Calculated properties

According to GGA-PBEsol, Zn_{Si} in CaF2-type cobalt disilicide (1 in 16) has an electronic DOS in a window of about ±0.4 eV centered on the Fermi energy of 0.424 states/eV per atom.
According to GGA-PBEsol, an AlGa3P3As(11-20) slab in R3m (3.9 Å film) has a surface energy γ of 0.7 J/m².
At the MACE-MPA-0+D3(BJ) (machine-learned potential) level, V_{S}⁰ in WSTe in P-6m2 (24-atom cell, from the pure elements) shows an energy of formation of 3.7 eV.
At the GGA-PBEsol level, NbTaYLaO8 in P2 shows an electron band mass of 2.12 mₑ.
According to HSE06@PBE, a Sn2GeSiO8(100) slab in Cmm2 (9.6 Å film) has an ionization energy of 8.3 eV.
At the GGA-PBEsol level, a neutral Pd vacancy in PdTe2 in P-3m1 (27-atom cell) shows an average nearest-neighbor outward relaxation at the defect site of 0.169 Å and a maximum change in position of a host atom of 0.169 Å.
At the GGA-PBEsol level, Hf2CO in R-3m shows a formation energy from the elements of -1.8 eV per atom.
At the r²SCAN level, ZrHfN2 in P4/mmm shows an electronic DOS in a window of about ±0.4 eV centered on the Fermi energy of 0.294 states/eV per atom.
According to vdW-DF-cx, Y_{Ta}⁰ (site 2 of 2) in Ta2ScYO8 in P2 (24-atom cell, from the pure elements) (remark: doubtful: it includes the strain energy of another functional's geometry) has an energy of formation of 4.1 eV.
According to HSE06@PBE, a sheet of BiSb3Se3Te3 in Cm (2 layers) (remark: doubtful) has an electron affinity (EA) of 4.7 eV.
At the DFT-LDA level, the (0001) surface of Ti2O3 in R-3c (6.9 Å film) shows a work function Φ of 3.4 eV. In the lab, Ti2O3 (R-3c) shows a work function of 3.9 eV (single crystal, (10-12) face, UHV cleaved).
At the PET-OMAD-S (machine-learned potential) level, PdNbSi in Pnma shows a mean atomic volume of 15 Å3/atom.
At the LDA+SOC level, a nanosheet of CdI2-type magnesium iodide (3 layers) shows an ionization energy of 6.2 eV.
According to MACE-MPA-0 (machine-learned potential), V_{Zr}⁰ in ordered Hf0.5Zr0.5O2 in C2/m (36-atom cell, from the pure elements) has an energy of formation of 14.4 eV.
According to HSE06@PBE, a sheet of 3R-MoSe2 in R3m (4 layers) has a calculated energy gap of 1.3 eV. In the lab, MoSe2 (R3m) shows an optical gap of 1.54 eV (nanostructure, 1 layer, photoluminescence).
According to GGA-PBE, a GaAl2As3(11-20) slab in P3m1 (6.0 Å film) has an electron affinity (EA) of 5.0 eV.